B2NP (#187) / rev-vdW-DF2 (remark: doubtful) / VRH shear modulus G 44.02 GPa / Hill Young's modulus E_H 113.8 GPa / C11 438.9 GPa / C12 228.7 GPa / C13 0.19 GPa / C33 33.19 GPa
V6O13 (C2/m), -1.5% biaxial strain in the (001) plane / DFT (PBE) / maximum first-shell O–neighbour separation r_max 2.071 Å / ε_⊥ (normal to the (001) plane) 1.854 %
α-Sn (#227), -0.8% [001] uniaxial strain / GFN1-xTB (tight binding) / energy relative to the unstrained structure 0.239 meV atom⁻¹ / σ_uniaxial (tensile > 0) -0.267 GPa
HfTa3NbC5 (Imm2) / DFT (PBE) / atomic volume 11 Å^3/atom
Fe3Ni4 (C2/m), -3% biaxial strain in the (100) plane / DFT (PBE) / maximum first-shell Fe–neighbour separation r_max 2.607 Å / ε_⊥ (normal to the (100) plane) 3.017 %
Cs6CoZnCl10 (#121), pressurized to 4.5 GPa / MACE-MPA-0 (machine-learned potential) / atomic volume 29 Å^3/atom
MgScSe2I (I-4m2) / GLLB-SC / reciprocal of the direction-averaged inverse hole effective mass 1.431 m_0
cubic ScPb2TaO6 / SevenNet-l3i5 (machine-learned potential) / atomic volume 14 Å^3/atom
CdZn3S3Se (#8), +1.6% (001) biaxial strain, out-of-plane dimension fixed / DFT (PBE) (remark: without LO-TO splitting) / highest Γ-point phonon frequency 293 1/cm
MoSi2-type Ti2Pd / optB88-vdW / density of states N(E) averaged over approximately E_F ± 0.2 eV 0.666 states/eV per atom / average Fermi velocity 3.962 10⁵ m/s
In2NAs (P-4m2) / DFT (PBEsol) / density of states N(E) averaged over approximately E_F ± 0.2 eV 0.159 states/eV per atom / average Fermi velocity 2.939 10⁵ m/s / VRH shear modulus G 26.16 GPa / Hill Young's modulus E_H 71.00 GPa / C11 117.2 GPa / C12 64.42 GPa
Y5AlP6 (#187) / PET-MAD-S 1.6+D3(BJ) (machine-learned potential) / VRH shear modulus G 16.71 GPa / Hill Young's modulus E_H 46.39 GPa / C11 91.02 GPa / C12 83.06 GPa / C13 26.46 GPa / C33 168.2 GPa
W2Mo (#164) / DFT (PBE) (remark: without LO-TO splitting) / highest Γ-point phonon frequency 224 1/cm
Hf4CN3 (#221), -1% isotropic strain within the (001) plane / DFT (PBEsol) / atomic volume 11 Å^3/atom
chalcopyrite MgSiAs2 / CHGNet 0.3.0 (machine-learned potential) / atomic volume 24 Å^3/atom
ZrSe2 (#225) / DFT-LDA / atomic volume 23 Å^3/atom
ZnMn2O4 (Imma) / DFT (PBE) / maximum spin magnetic moment on a single atom 4.072 Bohr magnetons
Cd4GeSiO8 (P3m1) / DFT-LDA (remark: doubtful: it includes the strain energy of another functional's geometry) / E_f -1.7 eV atom⁻¹
rock-salt MgS, -1.5% [001] uniaxial strain / GW (G₀W₀@PBE) / calculated bandgap 4.2 eV
Ga7AlN8 (#156), -2% isotropic strain within the (0001) plane / DFT (PBEsol) / ε_⊥ (normal to the (0001) plane) 0.979 %
InGaAlN3 (#8), -0.5% isotropic strain within the (001) plane / PBE0@PBE / calculated minimum vertical band gap 3.130 eV
Sc2InY2N5 (Immm) / r2SCAN meta-GGA / calculated bandgap 1.0 eV
InBNAs (#156), pressurized to 2 GPa / DFT (PBEsol) / density of states N(E) averaged over approximately E_F ± 0.2 eV 0.385 states/eV per atom
WV3SeTe7 (#6), -1% isotropic strain within the (001) plane / r2SCAN+rVV10 / a-axis lattice constant 6.283 Å / b lattice parameter 3.417 Å / c lattice constant 13.36 Å / ρ_calc 7.579 g/cc / nearest-neighbor distance averaged over all atoms 2.652 Å / shortest Te nearest-neighbour distance 2.626 Å
VPtS2Se2 (P3m1), on the lattice of SnPtS2Se2 / r2SCAN meta-GGA / density of states N(E) averaged over approximately E_F ± 0.4 eV 0.486 states/eV per atom / electron spin polarization in an energy window around E_F 70.89 % / maximum spin magnetic moment on a single atom 1.592 Bohr magnetons
SiGe5N8 (#6) / DFT (PBE) / E_f -0.2 eV atom⁻¹
GaAl2N3 (#156), +1% isotropic strain within the (0001) plane / DFT (PBEsol) / a-axis lattice constant 3.167 Å / c lattice constant 15.08 Å / ρ_calc 4.200 g/cc / nearest-neighbor distance averaged over all atoms 1.912 Å / shortest Al nearest-neighbour distance 1.902 Å / maximum first-shell Al–neighbour separation r_max 1.915 Å
Sn2PbSi (#115) / PW91 / E_f 0.2 eV atom⁻¹
alpha-CaF2 / HSE06 hybrid DFT / calculated minimum vertical band gap 9.407 eV; vs experiment: smallest direct gap 12.1 eV (far-UV reflectance)
In2BAlN4 (#82), -2% isotropic strain within the (001) plane / DFT (PBEsol) / atomic volume 11 Å^3/atom
NiCu2AuSn2 (#107) / DFT (PBEsol) / out-of-plane (c-axis) ρλ product 18.14 10⁻¹⁶ Ω m²
Zn2SSe (P-4m2) / DFT (PBEsol) / C13 58.71 GPa / C33 97.80 GPa / C44 42.69 GPa / polycrystalline Poisson's ratio ν (Hill average) 0.310 / polycrystalline longitudinal sound velocity 4.829 km/s / polycrystalline transverse sound velocity 2.535 km/s